Calculated properties

TaNb3As2P2 (Cm, #8) / PBEsol / lattice constant a 11.95 Å / lattice constant b 3.360 Å / lattice constant c 6.789 Å / density 8.533 g/cm³ / mean distance to the nearest neighbour 2.541 Å / β of the conventional cell 106.5 °
WMo2ReS8 (P3m1, #156), +1.2% (0001) biaxial strain / PBE+D3(BJ) / lattice constant a 3.186 Å / lattice constant c 23.89 Å / density 6.470 g/cm³ / mean distance to the nearest neighbour 2.405 Å / shortest distance from Mo to its first shell of neighbours 2.408 Å / longest distance from Mo to its first shell of neighbours 2.409 Å
MnFeNi2 (Pmmm, #47) / PBEsol / lattice constant a 2.477 Å / lattice constant b 3.534 Å / lattice constant c 4.949 Å / density 8.746 g/cm³ / mean distance to the nearest neighbour 2.458 Å / shortest distance from Fe to its first shell of neighbours 2.474 Å
Cs2NaInI6 (P4/mmm, #123), P = 0.5 GPa / PBEsol / lattice constant a 5.951 Å / lattice constant c 11.85 Å / density 4.611 g/cm³ / mean distance to the nearest neighbour 3.110 Å / shortest distance from In to its first shell of neighbours 2.779 Å / longest distance from In to its first shell of neighbours 2.976 Å
CoAgCu (Imm2), at 3 GPa / PBEsol / lattice constant a 2.613 Å / lattice constant b 3.568 Å / lattice constant c 8.160 Å / density 10.06 g/cm³ / mean distance to the nearest neighbour 2.546 Å / shortest distance from Ag to its first shell of neighbours 2.613 Å
AgCuCl2 (P3m1), +2.4% biaxial strain in the (0001) plane / PBE / lattice constant a 4.033 Å / lattice constant c 6.754 Å / density 4.230 g/cm³ / mean distance to the nearest neighbour 2.415 Å / shortest distance from Cl to its first shell of neighbours 2.335 Å / longest distance from Cl to its first shell of neighbours 2.576 Å
FeRhPtAl (Pmmm, #47), P = 1.5 GPa / PBEsol / lattice constant a 3.377 Å / lattice constant b 3.986 Å / lattice constant c 3.987 Å / density 11.79 g/cm³ / mean distance to the nearest neighbour 2.612 Å / shortest distance from Rh to its first shell of neighbours 2.612 Å
VSbO3 (Cc, #9) / PBE+U / lattice constant a 9.876 Å / lattice constant b 5.716 Å / lattice constant c 5.877 Å / β of the conventional cell 124.0 °
Pb2SnTiO6 (Fm-3m, #225), P = 3 GPa / PBEsol / lattice constant a 7.948 Å / density 8.956 g/cm³ / mean distance to the nearest neighbour 2.123 Å / shortest distance from Sn to its first shell of neighbours 2.035 Å / longest distance from Sn to its first shell of neighbours 2.035 Å / change in volume -1.621 %
RbNbF3 (Pm-3m, #221), P = 12 GPa / PBE / lattice constant a 4.187 Å / density 5.326 g/cm³ / mean distance to the nearest neighbour 2.267 Å / shortest distance from F to its first shell of neighbours 2.093 Å / longest distance from F to its first shell of neighbours 2.093 Å / change in volume -11.88 %
CdZnTe2 (Pmn2_1, #31), +2% (001) biaxial strain / r2SCAN / lattice constant a 4.544 Å / lattice constant b 7.953 Å / lattice constant c 7.226 Å / density 5.507 g/cm³ / mean distance to the nearest neighbour 2.714 Å / shortest distance from Zn to its first shell of neighbours 2.673 Å
Ga2PSb (P-4m2, #115) / PBE / lattice constant a 4.138 Å / lattice constant c 5.885 Å / density 4.815 g/cm³ / mean distance to the nearest neighbour 2.497 Å
Ba2Hf2P3Cl3 (P-6m2), -3% biaxial strain in the (0001) plane / PBEsol / lattice constant a 6.486 Å / lattice constant c 6.225 Å / density 6.084 g/cm³ / mean distance to the nearest neighbour 2.705 Å / shortest distance from Hf to its first shell of neighbours 2.540 Å / longest distance from Hf to its first shell of neighbours 2.749 Å
MgLa2Ge2 (P4/mbm, #127), -2% axial strain in the [110] direction / PBEsol / lattice constant a 7.446 Å / lattice constant c 4.490 Å / density 5.970 g/cm³ / mean distance to the nearest neighbour 2.839 Å / shortest distance from La to its first shell of neighbours 3.075 Å / longest distance from La to its first shell of neighbours 3.891 Å; vs expt.: unstrained MgLa2Ge2 (P4/mbm): a = 7.591, c = 4.486 Å (powder X-ray diffraction)
Mg2CdZn2Te5 (Imm2, #44), -1.5% (010) biaxial strain / r2SCAN / lattice constant a 4.401 Å / lattice constant b 4.530 Å / lattice constant c 31.45 Å / density 4.926 g/cm³ / mean distance to the nearest neighbour 2.713 Å / shortest distance from Te to its first shell of neighbours 2.647 Å
GaAl2Sb3 (P3m1, #156) / PBEsol / lattice constant a 4.351 Å / lattice constant c 10.64 Å / density 4.653 g/cm³ / mean distance to the nearest neighbour 2.659 Å / shortest distance from Sb to its first shell of neighbours 2.648 Å / longest distance from Sb to its first shell of neighbours 2.672 Å